DFT results

At the DFT-HSE06 level, cubic P₂S₃Y₄ (P4̄3m) shows a theoretical band gap of 0.90 eV.
At the PET-MAD-S 1.6 (machine-learned potential) level, a neutral Y-on-La antisite in LaY2ScO6 (R3) (40-atom cell, from the pure elements) shows a formation energy of -0.22 eV.
At the DFT-r2SCAN level, trigonal C₃Mo₃NTi (P3m1) (remark: doubtful: it includes the strain energy of another functional's geometry) shows a formation energy of -0.27 eV per atom.
According to DFT-PBE, the trigonal Hg₂S₃SeZn₂ (112̄0) surface (P3m1) (slab thickness = 8.2 Å) has a mean distance to the nearest neighbour of 2.400 Å, a distance between the film's outermost nuclei of 6.844 Å and a shortest distance between two atoms of 2.283 Å.
At the DFT-PBEsol level, ScInGaN3 (P3m1) shows a formation energy of -0.67 eV per atom.
According to DFT-HSE06, substitutional Fe on the Sn site (Fe_Sn) (next to 3 S and 3 Se) in a sheet of S₂Se₄Sn₃ (on 1 of 9 sublattice sites) has an ionization potential of 6.58 eV.
According to PBE+D3(BJ), a neutral missing S atom (V_S) (site 2 of 3) in hexagonal Mo₃S₆Se₂W (P6̄m2) (relative to the pure elements, supercell of 36 atoms) has a formation energy of 3.34 eV.
According to DFT-r2SCAN, HfTiS4 (Pc) (remark: doubtful: it includes the strain energy of another functional's geometry) has a formation energy of -1.50 eV per atom.
At the DFT-PBE level, the neutral vacancy (V_Ta) in bcc Ta (supercell of 32 atoms) shows a mean outward shift of the defect site's first shell of neighbours of -0.151 Å and a largest shift of a host atom of 0.151 Å.
At the DFT-PBE level, a neutral La-on-Cu antisite (La_Cu) in tetragonal Cu₂Ge₂La (I4/mmm) (supercell of 25 atoms) shows a density of states within about 0.4 eV of the Fermi level of 0.322 states/eV per atom.
According to PBE+D3(BJ), an isolated sheet of monoclinic MoS₆W₂ (Cm) (1-layer slab) has a mean distance to the nearest neighbour of 2.406 Å, a height between the outermost atoms of 3.149 Å, a lattice constant a of 3.159 Å and a lattice constant b of 16.41 Å.
According to PBE+D3, tetragonal MgTe₂Zn (P4̄m2) has a volume of 31.4 Å³ per atom.
At the DFT-r2SCAN level, the orthorhombic Al₃CoCuNi (010) surface (Amm2) (slab thickness = 6.1 Å) shows a density of states within about 0.2 eV of the Fermi level of 0.430 states/eV per atom.
According to r2SCAN+D3(BJ), a sheet of GaSe (P-6m2) (1 layer) has a theoretical band gap of 2.53 eV. In the lab, GaSe (P-6m2) shows an optical gap of 2.4 eV (film, 2 layers, photoluminescence).
According to DFT-PBEsol, monoclinic Mn₂O₇V₂ (C2/m) has a largest spin moment on one atom of 3.680 μB. Measurements on Mn2O7V2 (alpha, triclinic, P-1) find an ordered moment of 5.19 μB (single crystal, for Mn, 4 K, single-crystal neutron diffraction refinement).
According to r2SCAN+D3(BJ), a neutral W-on-Mo antisite (W_Mo) (site 1 of 2) in orthorhombic Mo₃S₈W (Imm2) (relative to the pure elements, supercell of 24 atoms) has a formation energy of 0.21 eV.
According to DFT-PBE, the cubic AuBiNi₂ (110) surface (Fm3̄m) (slab thickness = 6.7 Å) has a surface energy of 0.88 J/m².
At the AM05 level, ClK shows a theoretical band gap of 5.34 eV. Experiment gives it a band gap of 8.4 eV (direct).
According to PET-OMat-S (machine-learned potential), the trigonal PtSTe (112̄0) surface (P3m1) (slab thickness = 3.8 Å) has a surface energy of 0.40 J/m².
At the HSE06@PBE level, the β-O₇Si₂Y₂ (110) surface (C2/m) (slab thickness = 5.4 Å) shows an electron affinity of 2.08 eV.
At the DFT-PBEsol level, trigonal CHfMo (P3m1) shows a density of states within about 0.2 eV of the Fermi level of 0.678 states/eV per atom and a mean Fermi velocity of 2.131 10⁵ m/s.
According to PBE+D3(BJ), substitutional As on the S site (As_S) (site 1 of 7) in monoclinic Mo₂S₇Ta₂Te (Cm) (doped with 7.14% arsenic) has a density of states within about 0.4 eV of the Fermi level of 0.489 states/eV per atom.
At the MEAM (force field) level, the orthorhombic CoMnNi₂ (110) surface (Pmmm) (slab thickness = 3.9 Å) (remark: not the ground state) shows a surface energy of 1.59 J/m².
At the DFT-r2SCAN level, substitutional Ta on the Zr site (Ta_Zr) in B1 CZr (on 1 of 16 sublattice sites) shows a lattice constant a of 4.695 Å, a mean distance from the doped site to its 6 nearest neighbours of 2.287 Å and a change in volume per atom of -1.120 %.
At the PBE+D3(BJ) level, substitutional Bi on the Te site (Bi_Te) (site 3 of 3) in monoclinic SeTe₅ (P2) (on 1 of 20 sublattice sites) (remark: doubtful: it includes the strain energy of another functional's geometry) shows a substitution energy of -0.12 eV.
At the DFT (LDA) level, an isolated sheet of orthorhombic BrCrS (Pmmn) (2L) shows a largest spin moment on one atom of 3.206 μB.
According to DFT-PBEsol, the α-Ca (110) surface (slab thickness = 5.9 Å) has a theoretical band gap of 0.00 eV. When bulk Ca (Fm-3m) is measured, the band gap is 0 eV (a metal, no gap).
According to DFT-PBEsol, a neutral missing Sc atom (V_Sc) in rhombohedral AlGa₂O₆Sc (R3) (supercell of 40 atoms) has a theoretical widest gap near the Fermi level of 3.250 eV and a theoretical gap between filled and empty levels of 0.000 eV.
According to DFT-PBE, a (100) thin film of O₂Sn (around 7 angstroms thick, outermost oxygen swapped out for sulfur) has an ionization potential of 6.12 eV.
According to DFT-PBEsol, the (100) surface of HfZrSi2 (Pmn21) (5.6 Å film) has a work function of 3.84 eV.
At the DFT-PBE level, the monoclinic Ge₂Si₄W₃ (010) surface (C2/m) (slab thickness = 9.1 Å) shows a density of states within about 0.2 eV of the Fermi level of 0.538 states/eV per atom.
At the DFT-r2SCAN level, VNbO4 (Cmmm) shows a net magnetic moment of 0.33 μB per atom.